Calculated properties

Within DFT (PBEsol), Ba2Ir3Pt [C2/m] is found to have a calculated band gap of 0.00 eV.
C2HgN2Te2 [Cmce] was studied in rev-vdW-DF2, where its calculated band gap equals 0.00 eV.
Within r²SCAN+rVV10, ordered Sr0.5Ca0.5N2 [C2] (P = 8 GPa) is found to have a calculated band gap of 0.00 eV.
Within r²SCAN+rVV10, PbAs2S4 [R-3m] is found to have a calculated band gap of 1.06 eV.
Within HSE12, Cu2GeS2Te2Zn [C2] is found to have a calculated band gap of 1.35 eV.
Within HSE06+D3, C2H8FNOGe [P-1] (P = 4.5 GPa) is found to have a calculated band gap of 6.05 eV.
Measurements on ScGe2 (Cmcm) find a band gap of 0 eV (a metal, no gap). scandium digermanide [Cmcm] was studied in HISS, where its calculated band gap equals 0.00 eV.
Within BLYP, KAu2PO4 [I-42m] is found to have a calculated band gap of 0.00 eV.
AlCu3Ga2Te6 [Cm] (Cm ordering, 53% unlike pairs) was studied in hybrid DFT (HSE06), where its calculated band gap equals 0.89 eV.
Mn3IrRhTe8 [Cm] (at 4 GPa) was studied in DFT (r2SCAN) (remark: doubtful: it relaxed to a cell whose proportions differ from the given one's by over 8%), where its calculated band gap equals 0.00 eV.
ordered Sn0.5Ge0.5O2 [Cm] was studied in hybrid DFT (HSE06), where its calculated band gap equals 3.01 eV.
Cd2Hg3S4Se [Imm2] was studied in PBEsol+D3(BJ), where its calculated band gap equals 0.00 eV.
C12H16Cl2CuN4O8 [P-1] was studied in HSE06+D3(BJ), where its calculated band gap equals 4.05 eV.
Sr2CaB2Se6 [C2/m] (on the lattice of Ba2CaB2Se6) was studied in hybrid DFT (HSE06), where its calculated band gap equals 2.34 eV.
Al2As2Ga3InSb4 [P1] was studied in hybrid DFT (HSE06), where its calculated band gap equals 1.02 eV.
C4GeSi4Sn [I-4] was studied in TASK, where its calculated band gap equals 1.54 eV.